Crystal  Space group  System  observed  Method  Remark  Result
rhombohedral antimony(III) selenide  #166  free-standing 2D crystal, 2 layers thick  Sb2Se3 (orthorhombic, Pbnm setting, Pnma): ionisation energy = 5.13 eV ((100) face, XPS valence band edge and secondary electron cut-off)  PBE+D3(BJ)  -  ionization potential (IP) 5.1 eV
ordered Mg0.5Zn0.5O  #31  (100)-oriented surface, 6.6 Å thin film  -  DFT (PBE)  -  surface energy σ 1.1 J m-2
ordered NiGe0.5Si0.5  #11  -  -  DFT (PBEsol)  -  unit cell dimension a 5.229 Å; b-axis length 3.371 Å; cell length c 5.664 Å; calculated density 7.256 g/cm³; mean NN distance 2.292 Å; conventional unit cell angle β 90.10 degrees
β-FeB  Pnma  -  formation enthalpy = -71.2 kJ/mol (orthorhombic)  DFT (PBE)  doubtful: it includes the strain energy of another functional's geometry  E_f -0.4 eV atom⁻¹
F1 P1 Sr1 Zn1  -  film, in (100) orientation,, thickness ≈ 8 Å, Cd substituted for the outermost Zn  -  optB88-vdW  -  CBM depth below vacuum 3.3 eV
Sc3In2GaN6  C2/m  -  -  HSE06 hybrid DFT  -  calculated E_gap 3.0 eV
ordered Si0.875Ge0.125  #215  point defect V_Ge^{×}, Ge-rich case, periodic cell with 32 atoms  -  PET-OMat-S (machine-learned potential)  -  defect formation enthalpy ΔHf 3.6 eV
Sb1 Sc1 Se1 Te2  -  point defect Pb_Sb in a sheet, site fraction 1/7  -  DFT (PBEsol)  doubtful  WF 5.1 eV
Ag2 Mg1 Sc1  #123  -  -  DFT (PBEsol)  doubtful: the average over energy may be far from the value at the Fermi level itself, and can even change the other way  DOS near EF (about ±0.4 eV) 0.758 states/eV per atom
ZrO2 (zirconium oxide)  #29  (100)-oriented surface, 5.3 Å thin film  -  PBE0@PBE  doubtful: a label or description may not fit the structure that was computed  ionization potential (IP) 8.9 eV
Co2 Ge3 Hf3  #63  (001)-oriented surface, 19.7 Å thin film  -  r2SCAN meta-GGA  doubtful: it includes the strain energy of another functional's geometry  surface energy σ 1.8 J m-2
ordered Sc0.25Ga0.25Al0.5N  #156  point defect V_N^{×} (next to 3 Ga and 1 Sc), supercell of 32 atoms  -  DFT (PBEsol)  -  mean outward NN displacement Δr around the defect -0.077 Å; maximum atomic displacement in the host lattice 0.157 Å